compound & space group & case & experiment & functional & remark & result \\
\hline
Sc2TeSe2 & Immm & - & - & Boltzmann equation in r²SCAN+rVV10 & - & relative coherence contribution to the lattice thermal conductivity at 300 K (BTE, r2SCAN) 2.24 %; κph anisotropy ratio (max/min, 300 K, r2SCAN-BTE) 1.73; κ_lat along the lowest-conductivity axis (T = 300 K, BTE, r²SCAN) 4.40 W/(m K); r2SCAN Boltzmann-equation mean phonon linewidth relative to frequency at 300 K 1.84 %; average lattice thermal conductivity at 300 K from the Boltzmann transport equation with r2SCAN 6.47 W/(m K) \\
triclinic AgCu3P8 & P1 & - & - & r2SCAN meta-GGA & - & density 4.51 g cm⁻³; E_coh 3.60 eV atom⁻¹ \\
Ag2ZnSnTe4 & I-4 & temperature: 300 & - & Boltzmann equation in r²SCAN+rVV10 & - & average lattice thermal conductivity at 300 K from the Boltzmann transport equation with r2SCAN 1.48 W/(m K); κ_lat along the lowest-conductivity axis (T = 300 K, BTE, r²SCAN) 1.45 W/(m K); κph anisotropy ratio (max/min, 300 K, r2SCAN-BTE) 1.05; r2SCAN Boltzmann-equation mean phonon linewidth relative to frequency at 300 K 4.23 %; relative coherence contribution to the lattice thermal conductivity at 300 K (BTE, r2SCAN) 5.73 % \\
orthorhombic Bi2Sc3Se & Fddd & - & - & anisotropic Eliashberg theory in r²SCAN & - & r2SCAN superconducting critical temperature from the anisotropic Eliashberg equations 0.0 K \\
monoclinic RuAsSe(010) slab & Pc & - & - & r²SCAN+rVV10 & - & ionization potential 5.27 eV \\
tetragonal VTi4C5 & I4/m & - & - & DFT (PBEsol) & - & net spin moment 0.00 μ_B/atom \\
rhombohedral Sn4Zn4K7Cs3Te17 & R3m & temperature: 300 & - & Boltzmann equation in PET-MAD, on a structure that the potential relaxed and DFT didn't & - & wave-like tunneling fraction of κL at 300 K from the Boltzmann transport equation with a machine learning potential 53.00 %; four-phonon scattering rate normalized to the total rate for heat-carrying phonons at 300 K (BTE with MLP force constants) 10.0 %; phonon mean-free-path at a normalised accumulated thermal conductivity of 0.5 at 300 K (Peierls–Boltzmann equation, ML interatomic potential) 14.7 nm; lattice contribution to the a-axis thermal conductivity at 300 K (MLFF + BTE) 0.24 W/(m K); BTE-calculated LTC along the b axis at 300 K using a machine-learning force field (MLFF) 0.24 W/(m K); κL along c at 300 K (MLIP-BTE) 0.25 W/(m K) \\
luzonite-type In0.75Ga0.25As & P-43m & - & - & r²SCAN+rVV10 & - & cell volume per atom 26.6 A^3/atom \\
cubic RhNiY2(111) slab & Fm-3m & spin-paired calculation & - & r2SCAN meta-GGA & - & surface energy per unit area 1.31 J m⁻² \\
tetragonal HgMg5Si & P4/mmm & - & - & r²SCAN, for the best-conducting or the mean polarisation & above a zero of ε1 at 1.23 eV that is too damped to count & first plasmon energy Ep (best-conducting or mean polarisation) 11.55 eV \\
orthorhombic Cu6SrO4 & Pban & - & - & r²SCANh & - & net spin moment 0.00 μ_B/atom \\
triclinic NiTl2As4Se8 & P-1 & - & - & r²SCAN+rVV10 & - & net spin moment 0.00 μ_B/atom \\
AlWO4 & C2/m & - & volume = 9.78 Å³/atom (diffraction) & r²SCAN, at 300 K with vibrations & - & r2SCAN volume at 300 K including vibrational effects 9.98 A^3/atom \\
tetragonal Zn2AgTlAs2S6(301) slab & I-42m & - & - & r2SCAN meta-GGA & perhaps lowered by a distortion & surface energy per unit area 0.36 J m⁻² \\
tetragonal ZrPt2O4(100) slab & I41/a & - & - & r2SCAN meta-GGA & - & surface energy per unit area 1.19 J m⁻² \\
tetragonal CuGdO2 & I41/amd & - & - & r2SCAN meta-GGA & - & formation energy from the elements -2.41 eV atom⁻¹ \\